Crystal  Space group  expt.  Functional  Average volume per atom [Å^3/atom]
AlB2-type B2Sc  -  volume = 10.08 Å³/atom (diffraction)  DFT (PBEsol)  10
cubic InN4Ti3  Pm-3m, #221  -  PET-OMAD-S (machine-learned potential)  10
rocksalt CsF  -  volume = 27.11 Å³/atom (diffraction)  DFT (LDA)  24
NiCuSn  I4mm  -  BLYP  16